DFT results

SiO2 in No. 180
functional: CHGNet 0.3.0 (machine-learned potential)
volume per atom: 14 Å^3/atom
experiment: volume = 13.23 Å³/atom (diffraction)

Sn3Si in No. 115
functional: DFT (r2SCAN)
volume per atom: 31 Å^3/atom

Ti in No. 225
functional: DFT (r2SCAN)
volume per atom: 17 Å^3/atom
experiment: Ti (P63/mmc): volume = 17.66 Å³/atom (diffraction)

hcp Ir in P63/mmc, at 10 GPa
functional: PET-OMat-S (machine-learned potential)
volume per atom: 14 Å^3/atom
experiment: Ir (Fm-3m) at ambient pressure: volume = 14.15 Å³/atom (diffraction)

Z-phase NbCrN, (001) plane strained biaxially by +2.4%
functional: PET-OMat-S (machine-learned potential)
volume per atom: 12 Å^3/atom
experiment: unstrained NbCrN (P4/nmm): volume = 11.36 Å³/atom (diffraction)

CuAl2-type Ta2Ni in No. 140
functional: SevenNet-0 (machine-learned potential)
volume per atom: 16 Å^3/atom
experiment: volume = 15.55 Å³/atom (diffraction)

K3SbTe4 in No. 217
functional: DFT-PBEsol
volume per atom: 37 Å^3/atom

SiSn in No. 44, (001) plane strained biaxially by +1.2%
functional: DFT-PBEsol
volume per atom: 27 Å^3/atom